Crystal; Space group; System; Theory; Remark; Result; experiment
Ta5WC6; Cmmm; uniaxially strained by -1.5% along [001], zero transverse strain; PBE; -; "mean density of states in a window of roughly ±0.4 eV centred on E_F 0.342 states/eV per atom; uniaxial tensile stress (negative in compression) -13.00 GPa"; -
TaWSSe3; Pm; uniaxially strained by +3% along [100], zero transverse strain; PBE+D3(BJ); -; "mean density of states in a window of roughly ±0.4 eV centred on E_F 0.343 states/eV per atom; E_strained − E_unstrained 9.030 meV per atom; uniaxial tensile stress (negative in compression) 5.049 GPa"; -
HfTi3N2; Pmn21; biaxial ε_∥ = -1.2%, (001) plane; WC; -; mean density of states in a window of roughly ±0.4 eV centred on E_F 0.510 states/eV per atom; -
CuMnSb; I-4m2; +2% uniaxial strain along [001]; rSCAN; -; "mean density of states in a window of roughly ±0.4 eV centred on E_F 0.194 states/eV per atom; largest on-site spin moment 4.154 μB"; unstrained CuMnSb (cubic half-Heusler, F-43m): ordered moment 3.9 μB (for Mn)
Ge5CSi10; P1; -; PBEsol; -; mean density of states in a window of roughly ±0.4 eV centred on E_F 0.070 states/eV per atom; -
Ni3S4; Fd-3m; -1.5% axial strain in the [111] direction; r2SCAN; -; "mean density of states in a window of roughly ±0.4 eV centred on E_F 0.579 states/eV per atom; E_strained − E_unstrained 1.462 meV per atom; uniaxial tensile stress (negative in compression) -2.146 GPa"; -
MgCo6P4; P-6m2; +2% axial strain in the [0001] direction; LDA; -; mean density of states in a window of roughly ±0.4 eV centred on E_F 0.592 states/eV per atom; -
In4B3P7; R3m; -; PBE; -; mean density of states in a window of roughly ±0.4 eV centred on E_F 0.065 states/eV per atom; -
YMn2Ge2C; P4/mmm; collinear AFM, moments changing sign from one (110) plane to the next; RPBE; -; "mean density of states in a window of roughly ±0.4 eV centred on E_F 0.661 states/eV per atom; largest on-site spin moment 1.233 μB"; -
Sb2TaReO8; I-4; -; PBE; doubtful; mean density of states in a window of roughly ±0.4 eV centred on E_F 0.297 states/eV per atom; -
Sc2TaNbRu4Si4; Pm; -; PBEsol; -; mean density of states in a window of roughly ±0.4 eV centred on E_F 0.578 states/eV per atom; -
NbW2MoS8; P3m1; -; r2SCAN+rVV10; -; mean density of states in a window of roughly ±0.4 eV centred on E_F 0.182 states/eV per atom; -
Pt2TeSe3; P2/m; +2% biaxial strain in the (001) plane, other dimensions held; r2SCAN+D3(BJ); doubtful; mean density of states in a window of roughly ±0.4 eV centred on E_F 0.237 states/eV per atom; -
K3NaCu4Mo4N8; I-4m2; at 4.5 GPa; PBE; -; mean density of states in a window of roughly ±0.4 eV centred on E_F 0.534 states/eV per atom; -
SnGeSi; Cm; +2.4% biaxial strain in the (100) plane; PBE; -; "mean density of states in a window of roughly ±0.4 eV centred on E_F 0.141 states/eV per atom; E_strained − E_unstrained 9.494 meV per atom; mean biaxial stress (tension positive) 2.408 GPa"; -
MoTiCN; Pm; -; PBEsol; -; mean density of states in a window of roughly ±0.4 eV centred on E_F 0.334 states/eV per atom; -
GaB5N3P3; P3m1; -; r2SCAN+rVV10; -; mean density of states in a window of roughly ±0.4 eV centred on E_F 0.092 states/eV per atom; -
AuBi; P3m1; -; LDA; -; mean density of states in a window of roughly ±0.4 eV centred on E_F 0.473 states/eV per atom; -
HfZrTaN3; P21/m; -; PBEsol; -; mean density of states in a window of roughly ±0.4 eV centred on E_F 0.347 states/eV per atom; -
Ta4AlC3; P63/mmc; biaxial ε_∥ = -2.4%, (0001) plane; PBE; -; mean density of states in a window of roughly ±0.4 eV centred on E_F 0.308 states/eV per atom; -
Si6C5Ge; Cm; biaxial ε_∥ = +1.2%, (001) plane; PBE; -; "mean density of states in a window of roughly ±0.4 eV centred on E_F 0.078 states/eV per atom; E_strained − E_unstrained 3.742 meV per atom; mean biaxial stress (tension positive) 4.625 GPa"; -
WMo3Se3Te5; Pm; -; PBE; -; mean density of states in a window of roughly ±0.4 eV centred on E_F 0.312 states/eV per atom; -
Ni2ZnO4; I41/a; -; PBEsol; -; "mean density of states in a window of roughly ±0.4 eV centred on E_F 0.491 states/eV per atom; spin polarisation near the Fermi level 80.96 %; largest on-site spin moment 0.747 μB"; -
TiVNbCo9; P4mm; -; r2SCAN; -; mean density of states in a window of roughly ±0.4 eV centred on E_F 1.045 states/eV per atom; -